First-principles data

| compound | space group | case | theory | remark | result | expt. |
|---|---|---|---|---|---|---|
| HfZr3O8 | P-4m2 | +1.6% biaxial strain in the (001) plane, other dimensions held | PBE | - | strain energy Es 9.541 meV atom⁻¹; mean in-plane stress (negative in compression) 8.403 GPa | - |
| AlInN4Zr2 | Cmmm, orthorhombic | - | WC | - | computed band gap 0.0 eV | - |
| Ti4CdAlC2 | P-6m2 | +0.8% biaxial strain in the (10-10) plane | PET-OMAD-S (machine-learned potential) | - | strain energy Es 1.390 meV atom⁻¹; mean in-plane stress (negative in compression) 1.959 GPa | - |
| trigonal selenium | - | -0.8% isotropic strain within the (10-10) plane | vdW-DF-cx | - | strain energy Es 0.706 meV atom⁻¹; mean in-plane stress (negative in compression) -0.545 GPa | - |
| W2TiVO8 | Immm | +1.2% biaxial strain in the (001) plane | PBE | not the ground state | spin polarisation near the Fermi level 24.71 %; mean in-plane stress (negative in compression) 6.639 GPa | - |
| ordered Ta0.5Nb0.5Co3 | P-6m2, hexagonal | +1.2% strain applied along the [0001] axis | r2SCAN | - | volume per atom 12 Å^3/atom | - |
| germanium disulfide | I-42d, tetragonal | +1% strain applied along the [110] axis | PBE+D3(BJ) | - | computed direct gap Eg,dir 2.563 eV | - |
| ordered Sn0.25Ge0.75O2 | P2, monoclinic | +2% strain applied along the [001] axis | PBEsol | - | strain energy Es 3.501 meV atom⁻¹; σ (uniaxial, tension positive) 5.875 GPa | - |
| GeSiO4 | Ima2 | - | HSE06@PBE | - | computed direct gap Eg,dir 5.835 eV | - |
| zinc germanium nitride | R-3m, rhombohedral | - | PET-OMAD-S (machine-learned potential) | without LO-TO splitting | highest phonon wavenumber at q = 0 (without LO–TO splitting) 618 cm-1 | ZnGeN2 (Pna21): highest zone-centre phonon 785.9 cm⁻¹ (single crystal, polarized micro-Raman) |
| CuAlF4 | Cmmm | at 2 GPa | GW (G₀W₀@LDA) | - | computed band gap 3.4 eV | - |
| In3AlGa2P3As3 | P31m | +1% biaxial strain in the (0001) plane | PBE | - | computed band gap 0.0 eV | - |
| 4H-zinc sulfide | - | - | rSCAN | - | computed direct gap Eg,dir 2.822 eV | band gap 3.85 eV (4H) |
| Hg2O | Pn-3m | at 2 GPa | LDA | - | volume per atom 21 Å^3/atom | - |
| Al2GaInO6 | Cm, monoclinic | - | LDA | - | volume per atom 11 Å^3/atom | - |
| Al4AsP2Sb | R3m, rhombohedral | - | PBE | - | C13 33.96 GPa; C33 138.3 GPa; C44 34.09 GPa; ν_VRH 0.256; hardness (Vickers, empirical estimate) 5.921 GPa; vL (polycrystal) 6.099 km s⁻¹ | - |